Calculated properties

- CuO5Zn4 [Imm2, orthorhombic]: DFT (PBE) (remark: doubtful: the run may have ended in a false, metastable or unconverged electronic or spin state) theoretical band gap Eg 0.0 eV
- CMoNbSi [P3m1, trigonal], P3m1-ordered, unlike-pair fraction 14%: r2SCAN meta-GGA theoretical band gap Eg 0.0 eV
- MgO [Fm-3m], +3% uniaxial strain along [111]: GW (G0W0@PBE) theoretical band gap Eg 6.5 eV; vs experimental value: unstrained MgO (rock-salt, Fm-3m): band gap = 7.8 eV (approximate)
- tetragonal BiIO [P4/nmm, tetragonal]: HSE06@PBE theoretical band gap Eg 2.3 eV; vs experimental value: band gap = 1.86 eV
- S2SnZr [R-3m, rhombohedral], at p = 0.5 GPa: LDA (VWN) theoretical band gap Eg 0.0 eV
- Cs2GeI6Sn [P4/m, tetragonal]: HSE06@PBE theoretical band gap Eg 1.0 eV; vs experimental value: Cs2GeI6Sn (alloy, R3m): band gap = 1.5 eV (film, optical absorption)
- ordered Nb0.5Ta0.5N [P-6m2, hexagonal], P-6m2-ordered, unlike-pair fraction 62%: HSEsol theoretical band gap Eg 0.0 eV
- BrIn [Cmcm, orthorhombic]: GW (G0W0@PBE) theoretical band gap Eg 1.9 eV; vs experimental value: band gap = 2.13 eV (single crystal, 2 K, wavelength-modulated absorption)